Task: estimate the r2SCAN result for SrRu2GeP in I4mm, no. 107.
Answer: length of lattice vector a 4.168 Å, c-axis length 10.61 Å, ρ_calc 7.085 g cm⁻³ and mean distance to the closest neighbouring atom 2.534 Å

Task: estimate the r2SCAN result for Mn2CoGa in F-43m, no. 216.
Answer: length of lattice vector a 5.893 Å, ρ_calc 7.740 g cm⁻³, mean distance to the closest neighbouring atom 2.552 Å, shortest Mn–X distance (X in the first shell) 2.552 Å and d_max from Mn to its first coordination shell 2.552 Å
When it is measured, a = 5.862 Å (polycrystal, powder XRD).

Task: estimate the r2SCAN result for GaB2As2Sb in Imm2, no. 44.
Answer: length of lattice vector a 3.639 Å, unit cell dimension b 11.20 Å, c-axis length 5.260 Å, ρ_calc 5.621 g cm⁻³ and mean distance to the closest neighbouring atom 2.179 Å

Q: What does r2SCAN+D3(BJ) give for ZrTaSnS6 in P3m1, no. 156 (at a pressure of 1 GPa)?
A: The length of lattice vector a is 3.551 Å, the c-axis length is 17.32 Å, the ρ_calc is 5.120 g cm⁻³, the mean distance to the closest neighbouring atom is 2.524 Å, the shortest Ta–X distance (X in the first shell) is 2.500 Å and the d_max from Ta to its first coordination shell is 2.500 Å.

Q: What does r2SCAN give for Mg2Zn2S3Se in P3m1, no. 156 (uniaxial strain ε = +1% along [11-20])?
A: The length of lattice vector a is 3.962 Å, the c-axis length is 12.88 Å, the ρ_calc is 3.340 g cm⁻³, the mean distance to the closest neighbouring atom is 2.381 Å, the shortest Zn–X distance (X in the first shell) is 2.335 Å and the d_max from Zn to its first coordination shell is 2.453 Å.

Q: What does r2SCAN give for CaAg2AlS4 in I-42m?
A: The length of lattice vector a is 6.843 Å, the c-axis length is 7.123 Å, the ρ_calc is 4.092 g cm⁻³ and the mean distance to the closest neighbouring atom is 2.407 Å.

Task: estimate the PBEsol result for KLaO2 in R-3m.
Answer: length of lattice vector a 3.691 Å, c-axis length 18.50 Å, ρ_calc 4.794 g cm⁻³, mean distance to the closest neighbouring atom 2.543 Å, shortest O–X distance (X in the first shell) 2.440 Å and d_max from O to its first coordination shell 2.440 Å
Experiment gives KLaO2 (R-3m) a = 3.7, c = 18.71 Å (α-NaFeO2 type, X-ray powder diffraction) and a density of 4.72 g/cm³ (α-NaFeO2 type, X-ray density).

Q: What does r2SCAN give for Mg2AlGa3O8 in R-3m, no. 166?
A: The length of lattice vector a is 5.870 Å, the c-axis length is 14.26 Å, the ρ_calc is 4.833 g cm⁻³ and the mean distance to the closest neighbouring atom is 1.948 Å.

Q: What does r2SCAN give for Cu2CdSiSe2Te2 in Fmm2, no. 42?
A: The length of lattice vector a is 8.386 Å, the unit cell dimension b is 8.458 Å, the c-axis length is 11.34 Å, the ρ_calc is 5.622 g cm⁻³ and the mean distance to the closest neighbouring atom is 2.455 Å.

Task: estimate the r2SCAN result for BaPH in R3m, no. 160.
Answer: length of lattice vector a 4.921 Å, c-axis length 10.65 Å, ρ_calc 3.775 g cm⁻³ and mean distance to the closest neighbouring atom 1.910 Å

Q: What does r2SCAN give for CsK4CuO2Se in P4/mmm (-0.75% uniaxial strain along [001])?
A: The length of lattice vector a is 5.313 Å, the c-axis length is 9.243 Å, the ρ_calc is 2.951 g cm⁻³, the mean distance to the closest neighbouring atom is 2.503 Å, the shortest Cs–X distance (X in the first shell) is 2.845 Å and the d_max from Cs to its first coordination shell is 2.845 Å.

Q: What does r2SCAN give for NaMgBN2 in I-4m2 (-2.25% uniaxial strain along [001])?
A: The length of lattice vector a is 4.114 Å, the c-axis length is 8.652 Å, the ρ_calc is 1.954 g cm⁻³, the mean distance to the closest neighbouring atom is 1.689 Å, the shortest B–X distance (X in the first shell) is 1.338 Å and the d_max from B to its first coordination shell is 1.338 Å.

Task: estimate the r2SCAN result for TaFePtPd in I-4m2, no. 119 (+2% biaxial strain parallel to (001)).
Answer: length of lattice vector a 3.934 Å, c-axis length 7.780 Å, ρ_calc 14.85 g cm⁻³, mean distance to the closest neighbouring atom 2.766 Å, shortest Fe–X distance (X in the first shell) 2.766 Å and d_max from Fe to its first coordination shell 2.781 Å

Task: estimate the HSE06 result for Ba2BeN2 in I4/mmm, no. 139.
Answer: length of lattice vector a 4.091 Å, c-axis length 12.12 Å, ρ_calc 5.102 g cm⁻³, mean distance to the closest neighbouring atom 2.001 Å and mean bond length at the Ba site for 5-fold coordination 2.864 Å

Q: What does HSE06 give for gallium arsenide in P42/mnm, no. 136?
A: The length of lattice vector a is 6.942 Å, the c-axis length is 4.021 Å, the ρ_calc is 4.957 g cm⁻³, the mean distance to the closest neighbouring atom is 2.446 Å, the shortest Ga–X distance (X in the first shell) is 2.446 Å and the d_max from Ga to its first coordination shell is 2.487 Å.
In experiments on GaAs (F-43m), the density is 5.3161 g/cm³ (298 K, given as specific gravity).

Q: What does r2SCAN give for Sc6As2PSe3 in C2/m, no. 12?
A: The length of lattice vector a is 12.15 Å, the unit cell dimension b is 5.429 Å, the c-axis length is 7.685 Å, the ρ_calc is 4.742 g cm⁻³, the mean distance to the closest neighbouring atom is 2.689 Å and the interaxial angle β in the conventional cell is 108.3 deg.

Task: estimate the r2SCAN result for Sr2Ag in Pnnm, no. 58 (at a pressure of 2 GPa).
Answer: length of lattice vector a 7.209 Å, unit cell dimension b 7.622 Å, c-axis length 4.345 Å, ρ_calc 3.938 g cm⁻³, mean distance to the closest neighbouring atom 3.112 Å and shortest Ag–X distance (X in the first shell) 3.112 Å

Task: estimate the r2SCAN result for Zn2SnGeN4 in I-4, no. 82.
Answer: length of lattice vector a 4.647 Å, c-axis length 9.166 Å, ρ_calc 6.346 g cm⁻³ and mean distance to the closest neighbouring atom 1.938 Å

Task: estimate the HSE06 result for Cd3ZnS2Te2 in P3m1, no. 156 (at a pressure of 6 GPa).
Answer: length of lattice vector a 4.176 Å, c-axis length 13.78 Å, ρ_calc 5.763 g cm⁻³ and mean distance to the closest neighbouring atom 2.475 Å

Task: estimate the r2SCAN result for Ti2Pt2Cu2InAl in P-4m2, no. 115.
Answer: length of lattice vector a 4.341 Å, c-axis length 6.389 Å, ρ_calc 10.41 g cm⁻³ and mean distance to the closest neighbouring atom 2.657 Å

Q: What does r2SCAN give for CuPb2As3 in Cc (+1.5% biaxial strain in the (010) plane)?
A: The length of lattice vector a is 7.527 Å, the unit cell dimension b is 12.65 Å, the c-axis length is 7.500 Å, the ρ_calc is 6.957 g cm⁻³, the mean distance to the closest neighbouring atom is 2.508 Å and the shortest As–X distance (X in the first shell) is 2.374 Å.

Task: estimate the r2SCAN result for Al6N5P in P31m, no. 157 (+1.2% biaxial strain parallel to (0001)).
Answer: length of lattice vector a 5.663 Å, c-axis length 5.126 Å, ρ_calc 3.066 g cm⁻³, mean distance to the closest neighbouring atom 1.937 Å, shortest Al–X distance (X in the first shell) 1.883 Å and d_max from Al to its first coordination shell 2.010 Å

Q: What does HSE06 give for NbCoSi in F-43m?
A: The length of lattice vector a is 5.568 Å, the ρ_calc is 6.924 g cm⁻³, the mean distance to the closest neighbouring atom is 2.411 Å and the mean bond length at the Nb site for 4-fold coordination is 2.411 Å.

Q: What does r2SCAN give for Nb3W2Mo in P2/m, no. 10?
A: The length of lattice vector a is 2.798 Å, the unit cell dimension b is 4.555 Å, the c-axis length is 7.893 Å, the ρ_calc is 12.25 g cm⁻³, the mean distance to the closest neighbouring atom is 2.721 Å and the interaxial angle β in the conventional cell is 90.19 deg.

Task: estimate the HSE06 result for HfZr2C3 in P3m1, no. 156 (+0.8% biaxial strain parallel to (0001)).
Answer: length of lattice vector a 3.606 Å, c-axis length 8.697 Å, ρ_calc 6.731 g cm⁻³, mean distance to the closest neighbouring atom 2.188 Å, shortest C–X distance (X in the first shell) 2.176 Å and d_max from C to its first coordination shell 2.202 Å

Task: estimate the PBEsol result for Y5In in P4/mmm, no. 123.
Answer: length of lattice vector a 3.532 Å, c-axis length 14.11 Å, ρ_calc 5.277 g cm⁻³ and mean distance to the closest neighbouring atom 3.378 Å

Task: estimate the r2SCAN result for NbRuGe in P-6m2, no. 187.
Answer: length of lattice vector a 4.270 Å, c-axis length 2.916 Å, ρ_calc 9.615 g cm⁻³ and mean distance to the closest neighbouring atom 2.598 Å

Task: estimate the r2SCAN result for Co4PtNi in P6/mmm (at 6 GPa).
Answer: length of lattice vector a 4.007 Å, c-axis length 4.945 Å, ρ_calc 11.82 g cm⁻³, mean distance to the closest neighbouring atom 2.367 Å, shortest Co–X distance (X in the first shell) 2.314 Å and d_max from Co to its first coordination shell 2.647 Å

Q: What does r2SCAN give for CN in Pnnm (+0.8% biaxial strain in the (010) plane)?
A: The length of lattice vector a is 3.969 Å, the unit cell dimension b is 5.273 Å, the c-axis length is 2.385 Å, the ρ_calc is 3.462 g cm⁻³, the mean distance to the closest neighbouring atom is 1.437 Å and the shortest N–X distance (X in the first shell) is 1.437 Å.
As measured, CN (Pnnm) has a = 3.935 Å (single crystal, synchrotron single-crystal XRD, on the paper's own axes).

Q: What does r2SCAN give for In3Ga3PAs5 in Pmm2, no. 25?
A: The length of lattice vector a is 4.122 Å, the unit cell dimension b is 12.39 Å, the c-axis length is 5.887 Å, the ρ_calc is 5.295 g cm⁻³ and the mean distance to the closest neighbouring atom is 2.491 Å.

Q: What does PBEsol give for K6Cd3O in C2/m, no. 12 (remark: doubtful)?
A: The length of lattice vector a is 13.53 Å and the interaxial angle β in the conventional cell is 93.89 deg.

Q: What does HSE06 give for Mg3Zn4S5Se2 in R3m, no. 160?
A: The length of lattice vector a is 3.955 Å, the c-axis length is 68.37 Å, the ρ_calc is 3.511 g cm⁻³, the mean distance to the closest neighbouring atom is 2.400 Å, the shortest Mg–X distance (X in the first shell) is 2.430 Å and the d_max from Mg to its first coordination shell is 2.569 Å.